First-principles data

Task: estimate the DFT-LDA result for the Cu-Al compound Cu₂Al₃ (P3̄m1, no. 164) (under biaxial strain of +1.6% in the (0001) plane, other dimensions fixed).
Answer: density of electronic states g(E) within roughly 0.2 eV on either side of the Fermi level 0.272 states/eV per atom, total energy per atom referenced to zero strain 6.759 meV per atom and average in-plane stress (tensile positive) 4.372 GPa

Q: What does SevenNet-0 (machine-learned potential) give for the thorium cobalt hydride ThCo₂H₂ (P6/mmm, no. 191)?
A: The lowest zone-center optical phonon frequency (negative if imaginary) is -696.1 1/cm.

Q: What does PBE+U give for the barium strontium titanium oxide Ba₂SrTi₃O₉ (Cm, no. 8) ((001) in-plane biaxial strain of +1%)?
A: The mean atomic volume is 13.1 Å^3/atom.

Task: estimate the DFT-LDA result for GeSb₂S₄ (R3m, no. 160) (+0.5% uniaxial strain parallel to [0001]).
Answer: mean atomic volume 21.6 Å^3/atom

Task: estimate the rigid-ion Morse (force field) result for the barium strontium titanium oxide BaSrTi₂O₆ (P4mm, no. 99) (+1.6% uniaxial strain parallel to [110]) (remark: doubtful).
Answer: mean atomic volume 12.5 Å^3/atom

Q: What does PBE+D3(BJ) give for W₃ReS₂Se₆ (Pm, no. 6)?
A: The mean bond length between the Re site and its 6 nearest neighbours is 2.464 Å.

Task: estimate the DFT (PBEsol) result for the niobium nickel silicide NbNiSi (F4̄3m, no. 216).
Answer: elastic constant C44 80.45 GPa, Poisson's ratio ν_H in the Hill approximation 0.322, longitudinal sound velocity v_l (polycrystalline) 6.617 km s⁻¹, S-wave velocity of the polycrystalline material 3.389 km s⁻¹ and Debye temperature from elastic constants 460.9 K

Q: What does DFT-LDA give for SnSiC₂ (P3m1, no. 156)?
A: The conduction-band effective mass is 0.35 m_0.

Task: estimate the MACE-MPA-0 (machine-learned potential) result for HfNbGe₂O₈ (P4̄m2, no. 115).
Answer: formation energy from the elements -2.32 eV atom⁻¹

Q: What does DFT (PBE) give for the hafnium zirconium nitride Hf₃ZrN₄ (Imm2, no. 44) (remark: doubtful: it includes the strain energy of another functional's geometry)?
A: The formation energy from the elements is -1.88 eV atom⁻¹.

Q: What does DFT (PBE) give for Li4SnS3O (Cmc21)?
A: The calculated density is 2.707 g/cm³, the average nearest-neighbor distance is 2.155 Å, the lattice parameter a is 9.712 Å, the lattice parameter b is 8.835 Å, the length of lattice vector c is 7.396 Å and the average first-shell bond length around the Sn site is 2.039 Å.

Q: What does PBE+D3(BJ) give for the molybdenum rhenium sulfide Mo₃ReS₈ (P6̄m2, no. 187) ((0001) in-plane biaxial strain of -1%)?
A: The net spin moment is 0.00 μB per atom.

Q: What does DFT (PBEsol) give for BaCaZrTiO₆ (F4̄3m, no. 216) (remark: doubtful)?
A: The hole effective mass (harmonic mean over directions) is 1.214 m_0.

Task: estimate the PBEsol+D3(BJ) result for the indium aluminum phosphide InAlP₂ (P3m1, no. 156).
Answer: mean atomic volume 22.2 Å^3/atom

Q: What does WC give for Co (Fm-3m)?
A: The density of electronic states g(E) within roughly 0.2 eV on either side of the Fermi level is 1.149 states/eV per atom, the average v_F is 3.737 10⁵ m/s, the spin polarization ratio near the Fermi energy is -73.11 %, the Voigt–Reuss–Hill shear modulus is 113.5 GPa, the polycrystalline Young's modulus (Hill) is 294.0 GPa and the elastic constant C11 is 328.2 GPa.
Measurements on Co (Fm-3m) find a Young's modulus of 199.7 GPa (β (fcc), 298 K) and a C11 of 225 GPa (298 K). Measurements on Co (P63/mmc) find a shear modulus of 76.532 GPa.

Task: estimate the PET-OMAD-S (machine-learned potential) result for Hf5CN4 (R-3m) (+3% biaxial strain in the (0001) plane, other dimensions held).
Answer: total energy per atom referenced to zero strain 36.19 meV per atom and average in-plane stress (tensile positive) 15.70 GPa